r2SCAN run on Ti8N5 (P-4m2) finished: V/N = 11.6 Å³/atom
PBE run on ordered ReS0.5Se1.5, nanosheet, on the lattice of W2SSe3 finished: average distance from each atom to its closest neighbor = 2.464 Å, vertical distance between the top and bottom atoms = 3.545 Å, average of the 6 shortest interatomic distances from the Re site = 2.527 Å
MACE-MPA-0 (machine-learned potential) run on HfTi2MoN4 (P4/mmm) finished: E_form = -1.41 eV per atom
PBE+D3(BJ) run on W3NbS8 (P-6m2), +1.5% biaxial strain in the (0001) plane finished: lattice strain Δd/d0 of the (0001) planes = -0.414 %
PBE+U run on Ba2CrO4 (Pnma) finished: lattice constant a = 7.676 Å, b-axis lattice constant = 5.987 Å, c-axis lattice parameter = 10.69 Å; vs measured: a = 7.628, b = 5.914, c = 10.464 Å (powder diffraction, on the paper's own axes)
PBE run on TiSi3O8 (P2/m) finished: average of the 6 shortest interatomic distances from the Ti site = 1.945 Å
r2SCAN run on Ru3Ni3P4 (Pmm2), +1.6% uniaxial strain along [001] finished: calculated band-gap energy = 0.00 eV
GFN1-xTB (tight binding) run on NbSi7C8 (R3m) finished: V/N = 11.6 Å³/atom